First-principles data

GaAl2As3 (space group Cc) was studied in hybrid DFT (HSE06), where its theoretical least direct gap equals 2.35 eV and its theoretical band gap with spin-orbit coupling equals 1.97 eV.
orthorhombic bismuth scandate (space group Pca2_1) was studied in DFT (r2SCAN), where its theoretical least direct gap equals 3.51 eV.
Within hybrid DFT (HSE06), Cd19Te15Se4 (space group P3) is found to have a theoretical least direct gap of 1.33 eV.
Within hybrid DFT (HSE06), Na2MgSiTe4 (space group I-4) is found to have a theoretical least direct gap of 2.49 eV and a theoretical band gap with spin-orbit coupling of 2.12 eV.
orthorhombic Cs2LiAlAs2 (space group Pmma) was studied in hybrid DFT (HSE06), where its theoretical least direct gap equals 0.66 eV and its theoretical band gap with spin-orbit coupling equals 0.38 eV.
Within hybrid DFT (HSE06), farringtonite Mg3(PO4)2 (space group P21/c) is found to have a theoretical least direct gap of 7.15 eV.
rhombohedral NaInTe2 (space group R-3m) was studied in r²SCAN+rVV10, where its theoretical least direct gap equals 0.61 eV.
hexagonal Cs3GdSc2O6 (space group P6_3/mcm) was studied in r²SCANh, where its theoretical least direct gap equals 3.83 eV, its theoretical band gap with spin-orbit coupling equals 3.66 eV, its density equals 6.05 g/cm³ and its energy above competing phases equals 85 meV/atom.
In experiments on Li3TaO4 (alloy, Fm-3m), the smallest direct gap is 4.95 eV (diffuse reflectance). monoclinic lithium orthotantalate (space group P2/c) was studied in hybrid DFT (HSE06), where its theoretical least direct gap equals 6.24 eV, its density equals 5.91 g/cm³ and its energy above competing phases equals -19 meV/atom.
rhombohedral MgCdTeSe (space group R3m) was studied in hybrid DFT (HSE06), where its theoretical least direct gap equals 1.83 eV and its theoretical band gap with spin-orbit coupling equals 1.53 eV.
Within hybrid DFT (HSE06), Cu2BeSiTe4 (space group Pc) is found to have a theoretical least direct gap of 1.75 eV, a theoretical band gap with spin-orbit coupling of 1.22 eV, a density of 5.56 g/cm³ and an energy above competing phases of -8 meV/atom.
Within DFT (r2SCAN), Lu3Ga2Al3O12 garnet is found to have a theoretical least direct gap of 5.10 eV.